Sr2Bi3 [Immm, no. 71] was studied in HSE06, where its cell volume per atom equals 35.5 Å³ per atom. When Sr2Bi3 (Pnna) is measured, the volume is 35.03 Å³/atom (diffraction).

MnIn [P4/mmm, no. 123] was studied in PBEsol, where its cell volume per atom equals 16.3 Å³ per atom.

Hf2RuN [Immm, no. 71] was studied in PBEsol, where its calculated band gap equals 0.00 eV.

Within AM05, Ba3V2O8 [R-3m] is found to have a cell volume per atom of 15.7 Å³ per atom. Measurements on Ba3V2O8 (R-3m) find a volume of 15.88 Å³/atom (diffraction).